Calculated properties

MgRb2I2Cl2 (I4/mmm) by r²SCAN+rVV10 => volume 33.0 Å³/atom
AuPd2Ge (Pnma) by r2SCAN => volume 16.1 Å³/atom
Nb2SnB2 (Immm) by r2SCAN => volume 14.2 Å³/atom
CsCl-type InRh (Pm-3m) by r2SCAN => volume 16.4 Å³/atom; vs observed: volume 16.32 Å³/atom (diffraction)
K2MgSiO4 (Pca21) by r2SCAN => volume 14.6 Å³/atom
HgF2·H2O (Pcca) by r²SCAN+rVV10 => volume 10.2 Å³/atom
ordered Cs0.5K0.5Se (Pmc21) by r²SCAN+rVV10 => volume 33.0 Å³/atom
Hf3GeO8 (I-42m) by r2SCAN => volume 10.7 Å³/atom
CeBa2N2 (C2/m) by r²SCAN+rVV10 => volume 25.2 Å³/atom
Ca15EuO32 (Amm2) by r2SCAN => volume 12.1 Å³/atom
NaMgAl2SbTe3 (Cm) by r²SCAN+rVV10 => volume 32.4 Å³/atom
BeAgKSiS4 (I-4) by r2SCAN => volume 20.6 Å³/atom
CaBiGe(OH)Se3 (C2/m) by r²SCAN+rVV10 => volume 21.6 Å³/atom
Ni2Ge2P (P21/m) by PBEsol => volume 14.3 Å³/atom
CdZn3Be4Se8 (Pm) by r2SCAN => volume 20.5 Å³/atom
bismuth tungstate (Bi2WO6) (C2/m) by r²SCAN+rVV10 => volume 13.7 Å³/atom; vs observed: volume 14.40 Å³/atom (diffraction)
HgBa3Na2Po2Te2 (P4/nmm) by r²SCAN+rVV10 => volume 38.3 Å³/atom
Sc4MgN4 (I4/m) by r2SCAN => volume 12.7 Å³/atom
Pb2Hf2C (R-3m) by vdW-DF-cx => volume 20.4 Å³/atom
Ti6C5H (C2/m), spin-restricted by r2SCAN => volume 10.2 Å³/atom
La3Ge2C12 (P-3m1), spin-restricted by r²SCAN+D4 => volume 14.6 Å³/atom
Ti11Mo5N15 (P4mm) by PBEsol => volume 9.7 Å³/atom
Cs2LiAlAsP (Pbam) by r²SCAN+rVV10 => volume 27.5 Å³/atom
trivanadium tetrasulfide (V3S4) (P1) by r2SCAN => volume 17.9 Å³/atom; vs observed: V3S4 (P63/m): volume 16.91 Å³/atom (170 K, diffraction)